First-principles data

| formula | space group | case | functional | remark | result | observed |
|---|---|---|---|---|---|---|
| L12 FePt3 | Pm-3m, no. 221 | - | DFT-PBEsol | not the ground state | electronic density of states near the Fermi level (within about 0.2 eV) 1.175 states/eV per atom; mean Fermi velocity ⟨v_F⟩ 3.089 10⁵ m/s; spin polarization ratio near the Fermi energy -42.07 %; largest local magnetic moment (spin contribution) 3.269 Bohr magnetons | ordered moment = 3.3 μB (for Fe, neutron diffraction) |
| Al2MoVN4 | P3m1, no. 156 | - | DFT-PBEsol | - | electronic density of states near the Fermi level (within about 0.2 eV) 0.292 states/eV per atom | - |
| delafossite PdCoO2 | R-3m | +1.6% biaxial strain in the (10-10) plane | DFT (LDA) | - | electronic density of states near the Fermi level (within about 0.2 eV) 0.237 states/eV per atom; mean Fermi velocity ⟨v_F⟩ 3.821 10⁵ m/s | - |
| Ir2NiCoAl4 | Cmmm, no. 65 | - | DFT (r2SCAN) | - | electronic density of states near the Fermi level (within about 0.2 eV) 0.391 states/eV per atom | - |
| Cu2HgSnSe3Te | Cm, no. 8 | -1.5% biaxial strain in the (010) plane | DFT-PBEsol | - | electronic density of states near the Fermi level (within about 0.2 eV) 0.093 states/eV per atom; total energy per atom referenced to zero strain 3.345 meV per atom; mean biaxial stress (tension positive) -1.401 GPa | - |
| Au2GeSSe2 | Imm2 | - | DFT (r2SCAN) | - | electronic density of states near the Fermi level (within about 0.2 eV) 0.374 states/eV per atom | - |
| GaSnO2 | R-3m | - | hybrid DFT (HSE06) | - | electronic density of states near the Fermi level (within about 0.2 eV) 0.100 states/eV per atom | - |
| Y2Ag2ZnHgGa4 | C222, no. 21 | - | PBEsol+SOC | - | electronic density of states near the Fermi level (within about 0.2 eV) 0.345 states/eV per atom | - |
| HfGe | P63/mmc, no. 194 | started as NiAs type | HSE12s | - | electronic density of states near the Fermi level (within about 0.2 eV) 0.292 states/eV per atom; mean Fermi velocity ⟨v_F⟩ 5.853 10⁵ m/s | - |
| gamma TiAl | - | - | DFT (r2SCAN) | - | electronic density of states near the Fermi level (within about 0.2 eV) 0.806 states/eV per atom; mean Fermi velocity ⟨v_F⟩ 4.043 10⁵ m/s | - |
| PtAu5 | Cmmm, no. 65 | - | DFT (r2SCAN) | - | electronic density of states near the Fermi level (within about 0.2 eV) 0.296 states/eV per atom | - |
| Mg4Pd2GaAl | P-6m2 | - | LAK | - | electronic density of states near the Fermi level (within about 0.2 eV) 0.287 states/eV per atom | - |
| CuAl2 | Immm, no. 71 | - | DFT (r2SCAN) | - | electronic density of states near the Fermi level (within about 0.2 eV) 0.326 states/eV per atom; mean Fermi velocity ⟨v_F⟩ 11.13 10⁵ m/s | - |
| ZrGe | Pnma | - | v2-sregTM | - | electronic density of states near the Fermi level (within about 0.2 eV) 0.243 states/eV per atom | - |
| MoIrPt | I4mm, no. 107 | - | DFT-PBEsol | - | electronic density of states near the Fermi level (within about 0.2 eV) 0.741 states/eV per atom; mean Fermi velocity ⟨v_F⟩ 5.075 10⁵ m/s; modulus of rigidity (Hill average) 153.2 GPa; modulus of elasticity (Hill average) 394.1 GPa; c11 567.1 GPa; c12 108.3 GPa | - |
| Ti4GeSiC2 | P-6m2, no. 187 | - | DFT-PBEsol | - | electronic density of states near the Fermi level (within about 0.2 eV) 0.377 states/eV per atom; modulus of rigidity (Hill average) 124.5 GPa; modulus of elasticity (Hill average) 301.4 GPa; c11 318.6 GPa; c12 82.62 GPa; c13 108.0 GPa | - |